compound  symmetry  case  functional  remark  result  expt.
tetragonal Sc4Y  I4/m  -  DFT-LDA  doubtful: it includes the strain energy of another functional's geometry  energy of formation 0.10 eV per atom  -
monoclinic SbScSe2Te  Cm  isolated sheet, 2 layers  rVV10  -  cleavage energy 0.40 J/m²  -
LiZrMn2Se6  P-3m1  neutral Zr interstitial, 30-atom cell, from the pure elements  r2SCAN meta-GGA  doubtful: it includes the strain energy of another functional's geometry  defect formation energy -3.10 eV  -
corundum-type O3V2  R-3c  -  DFT (PBEsol)  -  net moment 0.44 μB per atom  -
(11-20) trigonal Hg3S2Se surface  P3m1  6.3 Å film  DFT (PBEsol)  -  electron affinity 4.65 eV  -
tetragonal InMg2PtSr  I4mm  Hg atom occupying an In lattice site, 1 in 5  HISS  -  density of states within about 0.4 eV of the Fermi level 0.429 states/eV per atom  -
Li3PrSb2  P-3m1  -  PBEsol+U+SOC  -  net moment 0.33 μB per atom  -
CrAsTe  P213  (001) surface, 6.3 Å film  PET-OMat-S (machine-learned potential)  -  surface energy 0.44 J/m²  -
Hf2MoFe3  R-3m  neutral Hf-on-Fe antisite, 24-atom cell, from the pure elements  PET-OMat-S (machine-learned potential)  not the ground state  defect formation energy 1.33 eV  -
rhombohedral AgF6Pt  R-3  neutral F vacancy defect, 32-atom cell  optB88-vdW  -  density of states within about 0.4 eV of the Fermi level 0.678 states/eV per atom  -
trigonal CeH2O6P2  P-3m1  -  HSE06+D3  -  volume 14.1 Å³ per atom  volume 14.28 Å³/atom (293 K, diffraction)
(001) monoclinic AsHgSbSn3 surface  P2_1/m  8.9 Å film  DFT (PBEsol)  -  density of states within about 0.2 eV of the Fermi level 0.484 states/eV per atom  -
monoclinic Co3FePt  P2_1/m  -  EV93  -  density of states within about 0.2 eV of the Fermi level 0.874 states/eV per atom; spin polarisation near the Fermi level -65.31 %; largest spin moment on one atom 2.850 μB  -
tetragonal Ag12InSn2  I4/m  -  PET-OMat-S (machine-learned potential)  -  energy of formation -0.03 eV per atom  -
orthorhombic BeCdSe2  Pmc2_1  Br atom occupying a Se lattice site (site 1 of 2), 1 in 16  PET-OMAD-S (machine-learned potential)  doubtful: this method may have relaxed the cell to another structure than the given one  substitution energy 0.32 eV  -
tetragonal Al5Co  I4/mcm  Mn atom occupying a Co lattice site, 1 in 4  HSE06 hybrid DFT  doubtful: it includes the strain energy of another functional's geometry  substitution energy 1.77 eV  -